Task: estimate the PET-OMAD-S (machine-learned potential) result for hexagonal Au₂Bi₂In (space group #194).
Answer: enthalpy of formation -0.1 eV/atom

Q: What does WC give for cubic AsNiZn (space group #216)?
A: The enthalpy of formation is -0.2 eV/atom.

Task: estimate the r2SCAN+rVV10 result for tetragonal PPbPt₅ (space group #123) (biaxially strained by +1.2% in the (110) plane).
Answer: theoretical energy gap 0.0 eV

Q: What does r2SCAN+D3(BJ) give for tetradymite-type Bi₂Se₂Te (biaxially strained by +4.5% in the (112̄0) plane)?
A: The direction-averaged hole mass m_h (harmonic mean) is 0.441 m_e, the E_strain is 20.52 meV atom⁻¹ and the average in-plane normal stress (+ tensile, − compressive) is 2.121 GPa.

Q: What does HSE06 give for In2CO (space group R-3m) (+1.6% biaxial strain in the (0001) plane)?
A: The electronic density of states near the Fermi level (within about 0.2 eV) is 0.065 states/eV per atom.

Q: What does PBEsol give for tetragonal CdH₆Pb₂ (space group #139)?
A: The atomic volume is 12 Å³ per atom.

Q: What does HSE06 give for hexagonal CaIrO₃ (space group #182) (biaxially strained by +0.5% in the (0001) plane)?
A: The atomic volume is 14 Å³ per atom.
In experiments on unstrained CaIrO3 (Cmcm), the volume is 11.34 Å³/atom (diffraction).

Q: What does BLYP give for Cu5WSi4 (space group P4/mmm)?
A: The enthalpy of formation is 0.4 eV/atom.

Q: What does r2SCAN give for SrNbNO2 (space group Ima2) (at 15 GPa)?
A: The atomic volume is 12 Å³ per atom.

Task: estimate the r2SCAN result for CuGe2P3 (space group Imm2).
Answer: a-axis length 3.784 Å, unit-cell parameter b 11.31 Å, c-axis length 5.366 Å, density 4.365 g cm⁻³ and nearest-neighbor distance averaged over all atoms 2.270 Å
In experiments on CuGe2P3 (phase not stated), the density is 4.318 g/cm³.

Task: estimate the PBEsol result for monoclinic Be₃SeTe₂ (space group #9).
Answer: theoretical minimum direct band gap 2.176 eV

Q: What does HSE06 give for NaCl-type NpS?
A: The net spin moment is 2.0 μB per atom.